DFT results

Within r²SCAN, monoclinic Mg₂GeHfO₆ [Cc] is found to have a ρ_calc of 5.197 g/cc, a mean nearest-neighbour distance of 1.862 Å, a unit-cell edge length a of 11.09 Å, a b-axis length of 9.028 Å, a c of 5.573 Å and a β (conventional cell) of 114.9 degrees.

Within GGA-PBE, Y2O3 [P21/m] is found to have a bulk modulus B of 136 GPa. When Y2O3 (C-type cubic bixbyite, Ia-3) is measured, the bulk modulus is 147 GPa (powder, high-pressure XRD).